Simulation summary

Q: What does PBE0 give for SnSSe (space group Cm) (remark: doubtful: it includes the strain energy of another functional's geometry)?
A: The energy relative to the Cm order with 50% unlike pairs is 5.053 meV/atom.

Task: estimate the PBE+D3 result for Ga5AlN5P (space group P3m1) (+4.5% biaxial strain in the (0001) plane).
Answer: density of states within about 0.4 eV of the Fermi level 0.040 states/eV per atom, energy relative to the unstrained cell 47.61 meV/atom and mean in-plane stress, positive in tension 12.23 GPa

Q: What does HSE06@PBE give for a freestanding sheet of Mo1 Se2 (strained -1% along both in-plane axes)?
A: The calculated band gap is 2.00 eV.

Task: estimate the DFT-LDA result for tetragonal O2 Pb1 Zn1 (space group P4mm) (ε = -3% along [100], all other strain components zero) (remark: doubtful).
Answer: hole mass (harmonic mean over directions) 0.680 m_e

Q: What does DFT (PBE) give for A15 Cr3Si (+2.25% shear deformation between [110] and [001])?
A: The calculated band gap is 0.00 eV.
Experimentally, unstrained Cr3Si (A15, Pm-3n) has a band gap of 0 eV (metallic, no gap).

Task: estimate the PBE+U result for rhombohedral Mn1 O6 Ru1 Sr3 (space group R-3c).
Answer: lattice constant a 9.745 Å and lattice constant c 11.30 Å

Q: What does r²SCAN+rVV10 give for monoclinic O6 Si2 Ti1 (space group C2) (remark: doubtful)?
A: The mean electron effective mass is 7.51 m_e.

Q: What does r2SCAN meta-GGA give for hcp Ir ((0001) biaxial strain, ε = -2%) (remark: without LO-TO splitting)?
A: The highest zone-center phonon frequency is 194 cm-1.

Task: estimate the optB88-vdW result for NaLaSn2O6 (space group P4/mmm) (remark: doubtful).
Answer: hole mass (harmonic mean over directions) 2.086 m_e

Q: What does optB88-vdW give for rhombohedral Cl2 N2 Nb1 Sb1 (space group R3m) (+6.75% shear deformation between [1-100] and [0001]) (remark: doubtful: the gap is so narrow that the bands may be crossed or inverted)?
A: The calculated smallest direct gap is 0.043 eV.

Task: estimate the DFT (PBE) result for Ga2NAs (space group P3m1).
Answer: volume 17.4 Å³/atom

Q: What does DFT-LDA give for monoclinic Fe1 S2 Se2 Zr2 (space group Cm)?
A: The net magnetic moment is 0.29 μB/atom.

Task: estimate the DFT (PBE) result for orthorhombic O2 Si1 (space group Pna21) (uniaxially strained by +1.5% along [001]).
Answer: volume 15.8 Å³/atom
Experimentally, unstrained O2 Si1 (P3121) has a volume of 12.58 Å³/atom (diffraction).

Task: estimate the DFT-LDA result for hexagonal Cu1 Ni1 (space group P-6m2).
Answer: formation energy 0.01 eV/atom

Q: What does DFT (PBE) give for rhombohedral As6 In7 Sb1 (space group R3m) (remark: doubtful: it includes the strain energy of another functional's geometry)?
A: The formation energy is -0.20 eV/atom.

Q: What does r2SCAN meta-GGA give for hexagonal Ge1 Ti1 (space group P63/mmc) (starting from the NiAs-type structure)?
A: The energy relative to the P63/mmc structure is -259.8 meV/atom.

Q: What does DFT-LDA give for monoclinic O5 Ta2 (space group C2/m) ((001) biaxial strain, ε = -0.5%)?
A: The volume is 13.1 Å³/atom.
In experiments on unstrained O5 Ta2 (Pmmm), the volume is 12.73 Å³/atom (diffraction).

Q: What does r2SCAN meta-GGA give for hexagonal N8 Si3 Zr3 (space group P-6)?
A: The mean electron effective mass is 0.48 m_e.

Q: What does DFT (PBEsol) give for rhombohedral Ga2 In1 O6 Sc1 (space group R3) ((0001) biaxial strain, ε = +0.75%)?
A: The volume is 10.9 Å³/atom.

Q: What does PBE+U give for RbVO2F2 (space group Pnma)?
A: The largest spin moment on one atom is 0.000 μB.

Task: estimate the DFT (PBEsol) result for α′-Ag3In (under 15 GPa pressure) (remark: without LO-TO splitting).
Answer: highest zone-center phonon frequency 206 cm-1

Q: What does PBE+D3(BJ) give for orthorhombic C1 Pb1 Sn1 Ti1 (space group Pmm2)?
A: The volume is 21.7 Å³/atom.

Task: estimate the BLYP result for NiS (space group Fm-3m) (-1% biaxial strain in the (001) plane).
Answer: volume 14.1 Å³/atom
As measured, unstrained NiS (R3m) has a volume of 14.02 Å³/atom (diffraction).

Task: estimate the DFT-LDA result for Sr4SiIBr3 (space group P-43m).
Answer: density 3.446 g/cm³, mean distance to the nearest neighbour 3.040 Å, lattice constant a 7.108 Å and mean distance from the Sr site to its 5 nearest neighbours 3.102 Å

Task: estimate the SCAN result for Nb2PtNiSi2 (space group P21/m) (remark: doubtful: it includes the strain energy of another functional's geometry).
Answer: formation energy -0.87 eV/atom

Task: estimate the DFT (PBE) result for TiAl2 (space group Cmmm) (+1% uniaxial strain along [010]).
Answer: calculated band gap 0.00 eV

Task: estimate the DFT-LDA result for Ag2CuAl (space group Cm) (Cm order with 50% unlike pairs) (remark: doubtful: it includes the strain energy of another functional's geometry).
Answer: energy relative to the Cm order with 100% unlike pairs 18.55 meV/atom

Task: estimate the DFT (PBEsol) result for hexagonal Fe2 Ge1 Si1 (space group P-6m2) ((0001) biaxial strain, ε = +2%).
Answer: net magnetic moment 0.54 μB/atom
Experimentally, unstrained FeSi0.5Ge0.5 (alloy, cubic FeSi type, P213) has a saturation moment per atom of 0.1 μB (polycrystal, 5 K, spontaneous moment, SQUID magnetometry).

Task: estimate the DFT (PBE) result for MgZn3O4 (space group P3m1) (-1.2% biaxial strain in the (0001) plane).
Answer: strain normal to the (0001) plane 1.140 %

Task: estimate the PET-MAD-S 1.6 (machine-learned potential) result for CuPt-ordered Ga2AsSb (space group R3m).
Answer: bulk modulus 56 GPa

Task: estimate the MACE-MPA-0+D3(BJ) (machine-learned potential) result for pyrite-type CdSe2.
Answer: volume 24.6 Å³/atom

Task: estimate the DFT (PBEsol) result for trigonal As2 Ga1 In2 P1 (space group P3m1).
Answer: calculated band gap 0.00 eV